Computed values

Task: estimate the r2SCAN+U result for triclinic K₂MnMo₂O₈ (P1) (remark: the magnetic order is undecided).
Answer: maximum local moment m_max 4.17 Bohr magnetons, magnetic polarization J 0.00 T and energy change from FM to the most stable non-FM ordering -3 meV per magnetic atom

Q: What does r2SCAN+U give for monoclinic Ca₂Hg₂FeO₅ (C2/m)?
A: The maximum local moment m_max is 3.70 Bohr magnetons, the magnetic polarization J is 0.00 T and the energy change from FM to the most stable non-FM ordering is -102 meV per magnetic atom.

Q: What does r2SCAN+U give for orthorhombic Rb₄Mn₃F₁₂ (Cmmm) (remark: the magnetic order is undecided)?
A: The maximum local moment m_max is 4.19 Bohr magnetons, the magnetic polarization J is 0.00 T and the energy change from FM to the most stable non-FM ordering is -17 meV per magnetic atom.

Task: estimate the r²SCAN result for orthorhombic CuPa₂O₆ (Immm).
Answer: maximum local moment m_max 0.65 Bohr magnetons, magnetic polarization J 0.00 T and energy change from FM to the most stable non-FM ordering -1 meV per magnetic atom

Task: estimate the r²SCAN result for rhombohedral Co₃RuS₈ (R3̄).
Answer: maximum local moment m_max 1.09 Bohr magnetons, magnetic polarization J 0.20 T, magnitude of the spin polarisation of the Fermi-level density of states 100 % and energy change from FM to the most stable non-FM ordering 49 meV per magnetic atom

Q: What does r2SCAN+U+rVV10 give for orthorhombic Fe₄O₅Cl₂ (Immm)?
A: The maximum local moment m_max is 3.93 Bohr magnetons, the magnetic polarization J is 0.00 T and the energy change from FM to the most stable non-FM ordering is -196.2 meV per magnetic atom.

Task: estimate the r²SCAN result for double perovskite Sr₂YbRuO₆.
Answer: maximum local moment m_max 1.57 Bohr magnetons and magnetic polarization J 0.00 T
In the lab, it shows an ordered moment of 2.1 μB (for Ru, at 2 K, by neutron diffraction, on a powder).

Task: estimate the r2SCAN+U+rVV10 result for rhombohedral LiMoO₂ (R3̄m).
Answer: maximum local moment m_max 1.67 Bohr magnetons, magnetic polarization J 0.00 T and energy change from FM to the most stable non-FM ordering -247 meV per magnetic atom